Computed values

Q: What does HSE06@PBE give for orthorhombic Ba2SiO4 (Pnma) (at 1.5 GPa)?
A: The theoretical VBM–CBM gap is 6.67 eV.

Q: What does PBEsol give for Ta2Si4C5 (R-3m, rhombohedral) (at 4.5 GPa)?
A: The density of states within about 0.4 eV of the Fermi energy is 0.177 states/eV per atom.

Q: What does HSE06 give for TiO2 (titanium(IV) oxide) (P3121, trigonal)?
A: The theoretical VBM–CBM gap is 5.00 eV.
In the lab, TiO2 (phase not stated) shows a band gap of 3.03 eV (300 K).

Q: What does PBEsol give for lonsdaleite-type elemental tin?
A: The ρ_calc is 5.683 g cm⁻³, the average nearest-neighbor distance ⟨dNN⟩ is 2.821 angstrom, the a is 4.603 angstrom, the lattice parameter c is 7.563 angstrom and the Sn-site bond length averaged over the 4 nearest neighbours is 2.824 angstrom.
Experimentally, Sn (white tin (tetragonal), I41/amd) has a density of 7.31 g/cm³.

Q: What does PET-OMAD-S (machine-learned potential) give for NbWAsP3 (Cm, monoclinic) (+1.2% biaxial strain in the (001) plane)?
A: The cell volume per atom is 15.8 Å3/atom.

Q: What does PBE+D3(BJ) give for HfSSe (P-3m1, trigonal) (P-3m1 order with 12% unlike pairs)?
A: The relative energy vs. the P3m1 ordering with 38% heteroatomic pairs is 2.345 meV atom⁻¹.

Task: estimate the PBE result for a 2D form of ordered Sb2S1.5Se1.5 (+1% biaxial strain in its plane).
Answer: average nearest-neighbor distance ⟨dNN⟩ 2.591 angstrom, z_max − z_min of the atomic positions 6.579 angstrom and shortest Sb–neighbor distance in the first coordination shell 2.501 angstrom

Task: estimate the PBEsol result for La2AuAgAl6 (P4mm, tetragonal) (+1% uniaxial strain along [010]).
Answer: theoretical VBM–CBM gap 0.00 eV

Q: What does LDA give for BaCaVO4 (I4mm, tetragonal)?
A: The density of states within about 0.2 eV of the Fermi energy is 0.358 states/eV per atom, the spin polarisation in the vicinity of the Fermi level is 80.36 % and the largest local magnetic moment (spin contribution) is 0.549 Bohr magnetons.

Task: estimate the HSE06 result for Ag2S (silver(I) sulfide) (P43212, tetragonal).
Answer: theoretical VBM–CBM gap 0.72 eV
When Ag2S (P21/c) is measured, the band gap is 1.03 eV.

Task: estimate the PBEsol result for a 2D form of WReO6 (remark: doubtful).
Answer: work function φ 5.85 eV

Task: estimate the PBEsol result for B2 ScAg (Pm-3m).
Answer: cell volume per atom 19.3 Å3/atom
Measurements on it find a volume of 19.86 Å³/atom (diffraction).